First-principles data

[DFT-PBEsol] TaTiW2 (space group No. 51), 4/4 SL: mean atomic volume = 16.0 Å³ per atom
[HSE03] cubic inverse perovskite Ca3SiO: mean atomic volume = 20.9 Å³ per atom [lab value: Ca3SiO (Pnma): volume = 20.98 Å³/atom (diffraction)]